{"compound": "AlScGaInSe₆", "space_group": "R3", "method": "PBEsol", "ΔHf [eV/atom]": -0.8}
{"compound": "ReSTe", "space_group": "R3m", "method": "optB88-vdW", "ΔHf [eV/atom]": 0.0}
{"compound": "Cu₂ZrSc", "space_group": "Pm", "method": "PBEsol", "ΔHf [eV/atom]": -0.2}
{"compound": "rutile-type tantalum(IV) oxide", "method": "PBEsol", "remark": "doubtful: it includes the strain energy of another functional's geometry", "ΔHf [eV/atom]": -2.6}
{"compound": "NbWCSi", "space_group": "Pmm2", "method": "PBE", "ΔHf [eV/atom]": -0.1}
{"compound": "AlGaIn₂As₄", "space_group": "Cm", "method": "PET-OMat-S (machine-learned potential)", "ΔHf [eV/atom]": -0.3}
{"compound": "MgSnN₂ (magnesium tin nitride)", "space_group": "R3m", "method": "AM05", "ΔHf [eV/atom]": -0.3}
{"compound": "GaAlP₂O₈", "space_group": "C2", "method": "PBEsol", "ΔHf [eV/atom]": -2.4}
{"compound": "InSc₃YN₅", "space_group": "Cmcm", "method": "LDA", "remark": "doubtful: it includes the strain energy of another functional's geometry", "ΔHf [eV/atom]": -1.7}
{"compound": "Ga₃In₃Lu₂", "space_group": "Pmm2", "method": "PET-OMAD-S (machine-learned potential)", "ΔHf [eV/atom]": -0.4}
{"compound": "CaF₂ (calcium difluoride)", "space_group": "Pmc2₁", "method": "PBEsol", "ΔHf [eV/atom]": -3.8, "experimental value": "CaF2 (fluorite, Fm-3m): formation enthalpy -1219.6 kJ/mol (298.15 K)"}
{"compound": "CaCu5-type LaCu5", "space_group": "P6/mmm", "method": "PET-OMAD-S (machine-learned potential)", "ΔHf [eV/atom]": -0.1, "experimental value": "formation enthalpy -75.7 kJ/mol (298 K)"}
{"compound": "Co₆WNb", "space_group": "P-6m2", "method": "MACE-MPA-0 (machine-learned potential)", "ΔHf [eV/atom]": -0.1}
{"compound": "C₃Si", "space_group": "P3m1", "method": "SevenNet-l3i5 (machine-learned potential)", "ΔHf [eV/atom]": 0.5}
{"compound": "InBN₂", "space_group": "P-6m2", "method": "rev-vdW-DF2", "ΔHf [eV/atom]": 1.1}
{"compound": "Ta₃Zr₃Sb₄", "space_group": "Amm2", "method": "PET-OMat-S (machine-learned potential)", "ΔHf [eV/atom]": -0.2}
{"compound": "MoTiHfN₃", "space_group": "P3m1", "method": "WC", "ΔHf [eV/atom]": -1.6}
{"compound": "TiHf₃N₄", "space_group": "R-3m", "method": "PBEsol", "ΔHf [eV/atom]": -2.0}
{"compound": "CrMoN2", "space_group": "Pmm2", "method": "LDA", "ΔHf [eV/atom]": -0.8}
{"compound": "HfNb₂Si₆", "space_group": "C222", "method": "PBEsol", "ΔHf [eV/atom]": -0.6}
{"compound": "Cs2KNi2F9", "space_group": "P63/mmc", "method": "PBE+U", "ΔHf [eV/atom]": -2.5}
{"compound": "PbSn₂Si", "space_group": "P3m1", "method": "PBE", "ΔHf [eV/atom]": 0.2}
{"compound": "Zn₅SSe₂Te₂", "space_group": "Imm2", "method": "PBEsol", "ΔHf [eV/atom]": -0.6}
{"compound": "WMo3S8", "space_group": "Imm2", "method": "PBE", "remark": "doubtful: it includes the strain energy of another functional's geometry", "ΔHf [eV/atom]": -0.9}
{"compound": "YTaO₄ (yttrium orthotantalate)", "space_group": "I-4m2", "method": "PBE", "remark": "doubtful: it includes the strain energy of another functional's geometry", "ΔHf [eV/atom]": -3.2, "experimental value": "YTaO4 (M' monoclinic, P2/c): formation enthalpy -2067 kJ/mol (powder, 298 K, oxide melt solution calorimetry with literature oxide enthalpies)"}
{"compound": "Sr2ScNbO6", "space_group": "Amm2", "method": "PBEsol", "ΔHf [eV/atom]": -3.2}
{"compound": "Sc₄Y₃N₇", "space_group": "R-3m", "system": "ordered R-3m structure with 43% unlike-atom pairs", "method": "r2SCAN", "ΔHf [eV/atom]": -2.0}
{"compound": "TaOS", "space_group": "Cmmm", "method": "PBE", "ΔHf [eV/atom]": -1.7}
{"compound": "MnCrTi2O6", "space_group": "R3", "method": "PBE", "remark": "not the ground state; doubtful: it includes the strain energy of another functional's geometry", "ΔHf [eV/atom]": -2.6}
{"compound": "BeTe₃", "space_group": "P-42₁m", "method": "PBE", "ΔHf [eV/atom]": 0.2}
{"compound": "Na₆CSe", "space_group": "R-3m", "method": "AM05", "ΔHf [eV/atom]": 0.2}
{"compound": "MnCu₃Sb₂", "space_group": "P4mm", "method": "MACE-MPA-0 (machine-learned potential)", "ΔHf [eV/atom]": 0.0}